First-principles data

Nb₂IrPtSi₂ [Pmc2₁], (1,1) superlattice by GGA-PBEsol => S-wave velocity of the polycrystalline material 3.186 km/s, Debye temperature from elastic constants 431.4 K
CaCoAuSi₂ [I-4m2] by GGA-PBEsol => unit cell dimension a 4.045 Å, c lattice constant 10.05 Å, calculated density 7.111 g/cm3, mean nearest-neighbor separation 2.539 Å, mean nearest-neighbour (NN) distance of silicon for a coordination number of 5 2.409 Å
Li2TaNbO4 [P-3m1], 2 + 2 superlattice by GGA-PBEsol => harmonic average of the effective mass of holes over crystal directions 0.775 m₀, Hill shear modulus 112.5 GPa, Hill-averaged Young's modulus 276.3 GPa, polycrystalline Poisson's ratio ν (Hill average) 0.228, longitudinal wave velocity of the polycrystalline aggregate 6.417 km/s, S-wave velocity of the polycrystalline material 3.809 km/s
AgAu [Pmma], (1,1) superlattice by SevenNet-l3i5 (machine-learned potential) => volume 18.1 Å³ per atom
Nb₂Cd₃Ir₃ [R-3m], (1,1) superlattice by vdW-DF-cx => volume 16.5 Å³ per atom
NiZnGa [P4₂/mmc] by r2SCAN meta-GGA => DOS near EF (about ±0.4 eV) 0.357 states/eV per atom
Ta₄V₂FeRu [P4/mmm], (1,1) superlattice by PBEsol+DMFT => computed band-gap energy 0.00 eV
Mg₂Cd₄S₄TeSe [Cm] by HSE06 hybrid DFT => unit cell dimension a 7.324 Å, length of lattice vector b 12.64 Å, c lattice constant 7.322 Å, calculated density 4.326 g/cm3, mean nearest-neighbor separation 2.519 Å, conventional unit cell angle β 109.3 °
SrCaMg4In2O2 [P4/mmm], 2 + 2 superlattice by r2SCAN meta-GGA => formation enthalpy -1.15 eV per atom
TaTiSi₂ [P2₁/m], (4,4) superlattice by MS-B86bl => DOS near EF (about ±0.4 eV) 0.490 states/eV per atom
Hf₄ZrTiN₂ [Cmmm], (2,2) superlattice by DFT-LDA => formation enthalpy -1.06 eV per atom
IrPtSi₂ [Pmc2₁], (1,1) superlattice by MACE-MPA-0 (machine-learned potential) => bulk elastic modulus 208 GPa
galena (PbS) [Fm-3m] by r²SCANh => computed band-gap energy 1.07 eV; vs measured: band gap 0.42 eV (NaCl type, 300 K, direct)
Heusler TiCo2Sn [Fm-3m] by WC (remark: doubtful: it includes the strain energy of another functional's geometry) => formation enthalpy -0.43 eV per atom; vs measured: formation enthalpy -154 kJ/mol (powder, 298 K, high-temperature direct synthesis calorimetry)
Ga₂AsSb [R-3m] by GGA-PBEsol => formation enthalpy -0.02 eV per atom
CeZrS₄ [P4/mmm], (1,1) superlattice by HSE06 hybrid DFT => median photon energy hν for optical transitions 4.134 eV
wurtzite AlN by r2SCAN meta-GGA => average electron effective mass 0.31 m₀
Eu₂Ir₃Pt [R-3m] by r2SCAN meta-GGA => volume 18.6 Å³ per atom
Ta₄ReWMn₂ [Pmm2] by HSE06 hybrid DFT => volume 15.4 Å³ per atom
rutile SnO2 [P42/mnm] by AM05 (remark: doubtful: it includes the strain energy of another functional's geometry) => formation enthalpy -1.53 eV per atom; vs measured: formation enthalpy -577.63 kJ/mol (tetragonal, 298 K)
CsScO2 [R-3m] by GGA-PBEsol => bulk elastic modulus 103 GPa
SiGeS₄ [I-4], (1,1) superlattice by PET-OMat-S (machine-learned potential) => Debye temperature from elastic constants 278.9 K
PdAuNiSn₂ [P3m1] by r2SCAN meta-GGA => formation enthalpy -0.22 eV per atom
Hg₂BiSbAs₂ [Pm], (1,1) superlattice by HSE06 hybrid DFT => DOS near EF (about ±0.4 eV) 0.252 states/eV per atom
SrCaTi₂O₆ [P4/mmm], (1,1) superlattice by SOGGA => volume 11.5 Å³ per atom
Ba₃Ca₃S₅ [Cm], (1,1) superlattice by PET-OMAD-S (machine-learned potential) => Hill shear modulus 26.57 GPa, Hill-averaged Young's modulus 66.20 GPa, ω_max(Γ) of the simulation cell 243.6 cm^-1, polycrystalline Poisson's ratio ν (Hill average) 0.246, longitudinal wave velocity of the polycrystalline aggregate 4.667 km/s, S-wave velocity of the polycrystalline material 2.709 km/s
Rh2PtTi4 [R-3m] by GGA-PBEsol => elastic stiffness c33 211.2 GPa, elastic stiffness c44 38.02 GPa, ω_max(Γ) of the simulation cell 268.4 cm^-1, polycrystalline Poisson's ratio ν (Hill average) 0.383, longitudinal wave velocity of the polycrystalline aggregate 5.013 km/s, S-wave velocity of the polycrystalline material 2.183 km/s
Al₂SeS [Cmmm], (3,3) superlattice by HSE06 hybrid DFT => computed band-gap energy 0.96 eV
YInAl2 [P4/mmm] by optB88-vdW+U => DOS near EF (about ±0.4 eV) 0.369 states/eV per atom
IrCd₂Sn₂ [P4/nbm], (2,2) superlattice by GGA-PBEsol => formation enthalpy 0.01 eV per atom
VAgAu [C2/m], (2,2) superlattice by MS-B86bl (remark: doubtful: it includes the strain energy of another functional's geometry) => formation enthalpy 0.14 eV per atom
Sr₃Ca₃Sn₂O [P-3m1], (2,2) superlattice by GGA-PBEsol => volume 28.2 Å³ per atom